Simulation summary

Task: estimate the HSE06 result for DyTiSbO₆ (P312) (remark: 4f levels left out).
Answer: computed direct band gap 4.76 eV

Q: What does HSE06 give for La2GeH2 (P-3m1)?
A: The computed direct band gap is 0.39 eV, the computed band gap with SOC is 0.10 eV, the density ρ is 5.26 g/cm3 and the decomposition energy ΔE_d (compound minus competing phases) is 116 meV per atom.

Task: estimate the HSE06 result for Mg₂PtO₄ (P4₃22).
Answer: computed direct band gap 3.74 eV and computed band gap with SOC 3.70 eV

Task: estimate the HSE06 result for orthorhombic indium monosulfide (Pnnm).
Answer: computed direct band gap 2.42 eV
In experiments on it, the smallest direct gap is 2.58 eV (orthorhombic, single crystal, 10 K, optical absorption).

Q: What does HSE06 give for MgAl₂Ge₂O₈ (P-1)?
A: The computed direct band gap is 5.64 eV and the computed band gap with SOC is 5.64 eV.

Q: What does HSE06 give for Sr3IrO6 (P21/c)?
A: The computed direct band gap is 2.09 eV.

Task: estimate the r2SCANh result for Ca₄AsCl₅ (Cmmm).
Answer: computed direct band gap 2.82 eV, computed band gap with SOC 2.76 eV, density ρ 2.47 g/cm3 and decomposition energy ΔE_d (compound minus competing phases) 32 meV per atom

Task: estimate the HSE06 result for LuBi₂O₄Br (P4/mmm).
Answer: computed direct band gap 2.78 eV

Task: estimate the HSE06 result for CsAs2Te4 (P1).
Answer: computed direct band gap 1.42 eV and computed band gap with SOC 1.03 eV

Q: What does HSE06 give for PbAs₂O₆ (P-31m)?
A: The computed direct band gap is 4.24 eV.

Task: estimate the HSE06 result for scheelite-type hafnium orthosilicate.
Answer: computed direct band gap 6.89 eV

Task: estimate the r2SCAN+U result for Cu₃Nb₂O₈ (P-1).
Answer: computed direct band gap 1.91 eV
When Cu3Nb2O8 (P-1) is measured, the band gap is 2.5 eV (film, 145 nm, 295 K, UV-vis absorption edge).

Q: What does HSE06 give for GeSiSe₃ (P2₁/c)?
A: The computed direct band gap is 1.95 eV.

Task: estimate the HSE06 result for Gd₃GaO₆ (Cmc2₁).
Answer: computed direct band gap 5.41 eV and computed band gap with SOC 5.24 eV

Q: What does HSE06 give for Ba₂ZnAs₂ (Ibam)?
A: The computed direct band gap is 1.36 eV, the computed band gap with SOC is 1.14 eV, the density ρ is 5.29 g/cm3 and the decomposition energy ΔE_d (compound minus competing phases) is -67 meV per atom.

Task: estimate the PBEsol result for LuSnSbO6 (P312).
Answer: computed direct band gap 2.85 eV

Task: estimate the HSE06 result for thorium orthosilicate (I4₁/amd).
Answer: computed direct band gap 7.03 eV

Task: estimate the r2SCAN+U+rVV10 result for YMoO₃ (Pnma).
Answer: computed direct band gap 3.10 eV and computed band gap with SOC 3.09 eV

Q: What does r2SCAN give for MgZn3S4 (P-43m)?
A: The computed direct band gap is 2.94 eV.
In the lab, Zn0.75Mg0.25S (alloy, P63mc) shows a band gap of 3.95 eV (film, 300 K, optical transmission).

Q: What does HSE06 give for ZnSb4O9 (P2/c)?
A: The computed direct band gap is 3.70 eV.

Q: What does HSE06 give for HgCd₂O₃ (C2/m)?
A: The computed direct band gap is 1.56 eV.

Task: estimate the HSE06 result for α-magnesium orthosilicate.
Answer: computed direct band gap 6.70 eV, density ρ 3.23 g/cm3 and decomposition energy ΔE_d (compound minus competing phases) -31 meV per atom
In the lab, it shows a band gap of 8.7 eV (forsterite, 300 K, normal-incidence specular reflectance) and a density of 3.21 g/cm³ (olivine).

Task: estimate the r2SCAN+U result for AgPS (Pnma).
Answer: computed direct band gap 0.49 eV

Q: What does HSE06 give for Ag₂BeSnS₄ (I-42m)?
A: The computed direct band gap is 1.46 eV.